Simulation summary

crystal	symmetry	system	experiment	functional	remark	result
PrAg2Ge2	I4/mmm, No. 139	-	-	DFT-r2SCAN	-	cell volume per atom 20.5 Å3/atom
LiGeBO4	I-4, No. 82	-	volume = 9.99 Å³/atom (diffraction)	r2SCAN+rVV10	-	cell volume per atom 9.9 Å3/atom
SnSb2Te4	R-3m	-	formation enthalpy = -143.6 kJ/mol (298 K, EMF measurements)	r2SCAN+rVV10	-	E_f -0.18 eV per atom
ThPtGaGe2	I4mm, No. 107	(112) surface	-	r2SCAN+rVV10	-	γ_surf 1.03 J/m2
Sr2ZnF6	Ccce, No. 68	-	-	DFT-r2SCAN	-	cell volume per atom 14.9 Å3/atom
ATO-framework AlAsO4 at T = 420 K and P = 8 bar	-	-	-	PBE-D3(BJ)	-	ΔE vs. quartz 10.9 kJ/mol per T
Ca2Ni3O8	C2/m, No. 12	-	-	PET-MAD corrected by r2SCAN+U, by classical dynamics	an upper limit	log10 of the O tracer diffusion coefficient (or its upper bound) at 1200 K with 2% O vacancies, from MD with a DFT-corrected potential -8.00 cm²/s; base-10 logarithm of the partial ionic conductivity of oxygen at 1200 K with 2% of O sites unoccupied (value or upper bound) -2.41 log₁₀ of S/cm
Si: silicon with 1 H added and 2 Si removed, in charge state −1, structure 99f872	-	-	-	DFT-r2SCAN	-	relative energy (starting structure = 0) -1.57 eV
zinc-blende SiC(111) (Si face, θ_F = ⅔ ML, θ_H = ⅓ ML) under an applied strain of +2%	-	-	-	VASP (PBE)	-	ΔE of the grafting reaction -0.779 eV per site; IP 7.40 eV
MgNi4P2	P42/mnm	-	-	DFT-r2SCAN	-	mass per unit volume 6.33 g/cm³; decomposition energy (negative if stable) -2 meV per atom; cohesive energy (E_coh) 4.44 eV per atom; Fermi-level density of states 0.46 per eV per atom
cadmium-doped GaP (dopant concentration 8×10¹⁶/cm³, strain +0.5%)	-	-	-	VASP (r2SCAN)	-	dopant ionisation energy 66.1 meV; freezeout temperature 202 K
PtP2	Pnnm	(010) surface	-	DFT-r2SCAN	-	γ_surf 1.76 J/m2
ThTeIF	P2_1/m, No. 11	-	-	r2SCAN+D4	-	E_f -2.33 eV per atom
Rh/Ir(111) at +2% strain, 100 °C, 100 Pa	-	-	-	our DFT code (PBE)	-	min. ΔEex with the 2nd layer 0.02 eV; O + H reaction barrier 1.08 eV; activation energy for OH + H 0.85 eV; base-10 logarithm of the cleaning time in seconds 0.72
ThAu2Zn2	I4/mmm, No. 139	-	-	DFT-PBE	-	magnetic moment per atom 0.00 μ_B/atom
MgScAlO4	R3m	-	-	DFT-r2SCAN	-	magnetic moment per atom 0.00 μ_B/atom
ZrSiSe	P4/nmm, No. 129	-	volume = 18.30 Å³/atom (diffraction)	r2SCAN+rVV10	-	cell volume per atom 18.6 Å3/atom
MgTe, doped with 10^19.9 cm⁻³ As, grown at 1000 °C with anion share 0.3	-	-	-	VASP (PBEsol)	in holes, at the solubility limit	doping limit in cm⁻³ (log10) 17.27
LuAc2Mg	Fm-3m, No. 225	(110) surface	-	DFT-r2SCAN	-	vacuum work function 3.13 eV
TmS2	P2_1/c, No. 14	-	-	DFT-r2SCAN	-	mass per unit volume 6.66 g/cm³; decomposition energy (negative if stable) 49 meV per atom
Sr2GaSbO6	I4/m, No. 87	-	-	rev-vdW-DF2	-	E_f -2.37 eV per atom
LiInCO4	Pnma, No. 62	-	-	DFT-PBEsol	-	E_f -1.63 eV per atom
CrTeBr	Pmmn, No. 59	-	-	r2SCAN+rVV10	-	area-normalized exfoliation energy 17.0 meV/Å^2
MoS2, doped with 10^20.6 cm⁻³ Nb, grown at 1025 °C with anion share 1	-	-	-	VASP (PBEsol with hybrid band edges)	-	log10 of the hole concentration in cm⁻³ 20.60; log₁₀(solubility/cm⁻³) 20.47; thermodynamic supersaturation 0.170 eV